DFT results

When Be1 Ir2 Si1 in Fm-3m is calculated with r2SCAN meta-GGA, the average volume per atom is 11.8 Å^3/atom.

When Al2 Li1 Pd1 in Fm-3m is calculated with DFT (PBE), the average volume per atom is 14.2 Å^3/atom. Experimentally, it has a volume of 13.81 Å³/atom (diffraction).

When Cu1 K2 Nb1 Se4 in Fddd is calculated with r2SCAN+rVV10, the ΔHf is -1.09 eV/atom.

When Cr1 F7 Hf1 Rb1 in C2/m is calculated with r2SCAN+U, the calculated minimum vertical gap between the valence and conduction bands is 2.10 eV.

We ran r2SCANh on Br1 I3 Zr2 in Cm and found that its net magnetic moment μ is 0.00 μB per atom.

When Ge1 Li2 O6 W1 in R3 is calculated with r2SCAN meta-GGA, the ρ is 5.93 g/cc and the cohesive energy is 5.37 eV/atom.

When Rb1 Te1 Tl1 in P4/nmm is calculated with r2SCAN+rVV10, the net magnetic moment μ is 0.00 μB per atom.

We ran an optimally tuned hybrid (PBE-based) on Cu1 Rb2 S4 Ta1 in F222 and found that its optimally tuned αSR is 28.7 % and its spread of the Wannier function used for tuning is 2.27 Å².

When Cs2Mn7Sb4Te2 in Cmm2 is calculated with r2SCAN+rVV10, the average volume per atom is 29.3 Å^3/atom.

We ran r2SCAN meta-GGA on Ga1 Lu3 O6 in Cmc21 and found that its ρ is 9.17 g/cc, its E_hull (compound itself excluded from the hull) is 15 meV atom⁻¹ and its cohesive energy is 6.70 eV/atom.

We ran DFT (PBE) on Bi2 Np3 Ru4 Zr3 in P4/mmm and found that its net magnetic moment μ is 1.05 μB per atom.

We ran HSE06 hybrid DFT on Cu3 Na1 Se2 in P2/c and found that its calculated minimum vertical gap between the valence and conduction bands is 1.53 eV, its ρ is 4.93 g/cc and its E_hull (compound itself excluded from the hull) is 41 meV atom⁻¹.